First-principles data

compound & space group & system & theory & remark & volume [Å³/atom] & experimental value \\
\hline
F6TiZr & Fm-3m, #225 & - & r2SCAN & not the ground state & 17.1 & volume = 17.29 Å³/atom (diffraction) \\
monocalcium aluminate & P2_1/m, #11 & - & rigid-ion Morse (force field) & - & 10.2 & CaAl2O4 (P21/c): volume = 12.73 Å³/atom (diffraction) \\
IrRh & Pmmn, #59 & - & PBEsol & - & 13.8 & - \\
Hf2Ga & I4/mcm & - & OFR2 & - & 19.1 & volume = 19.74 Å³/atom (diffraction) \\
GaNY3 & Pm-3m, #221 & - & r2SCAN & - & 21.3 & - \\
low-cristobalite aluminum phosphate & C222_1, #20 & - & r2SCAN+D3(BJ)-ATM & - & 14.0 & AlPO4 (P3121): volume = 12.89 Å³/atom (diffraction) \\
Sr2Tl3GaP4 & Cm & - & PBEsol & doubtful: it relaxed to a cell whose proportions differ from the given one's by over 8% & 25.7 & - \\
YNiHgGe2 & I-4m2 & +0.75% biaxial strain in the (001) plane & r2SCAN+rVV10 & - & 18.5 & - \\
Ag2Cl3HgI & P1, #1 & - & r2SCAN & - & 31.0 & - \\
CoMnS2 & P-4m2, #115 & - & r2SCAN+rVV10 & - & 16.0 & - \\
Rb2CaThO4 & P2/m & +3.6% biaxial strain in the (010) plane & optB86b-vdW & - & 19.3 & - \\
zirconium monophosphide & R3m, #160 & - & rSCAN & - & 18.6 & ZrP (Fm-3m): volume = 18.30 Å³/atom (diffraction) \\
CdMg2Se6Zn3 & P1, #1 & - & PET-OMat-S (machine-learned potential) & - & 25.7 & - \\
CsCl-type InRh & - & (110)-plane biaxial strain: -0.8% & PBEsol & - & 16.1 & unstrained InRh (Pm-3m): volume = 16.32 Å³/atom (diffraction) \\
Fe2HgMgN2Ni4 & I4/mmm, #139 & - & MACE-MPA-0 (machine-learned potential) & - & 11.6 & - \\
CuNi2Sn & I4/mmm, #139 & - & r2SCAN & - & 12.9 & CuNi2Sn (Fm-3m): volume = 13.05 Å³/atom (diffraction) \\
P4Sc3Y4Zr & C2/m, #12 & - & MACE-MPA-0 (machine-learned potential) & - & 20.7 & - \\
PdS4Si & P-1, #2 & - & LDA & - & 17.5 & - \\
HfMgPtZn & F-43m, #216 & (001)-plane biaxial strain: +0.75% & LDA & - & 16.1 & - \\
LiMnSb & P4/nmm, #129 & - & HSE06 & not the ground state; doubtful & 23.8 & - \\
AlGa2PdSr2 & P-6m2, #187 & - & r2SCAN & - & 25.7 & - \\
CoLaY & Immm, #71 & under 8 GPa & PET-OMat-S (machine-learned potential) & - & 22.5 & - \\
Ag3TaZn2 & P4/mmm, #123 & - & PBEsol & - & 15.7 & - \\
YWN3 & Pm & -1.2% biaxial strain in the (001) plane & PBEsol & - & 14.7 & - \\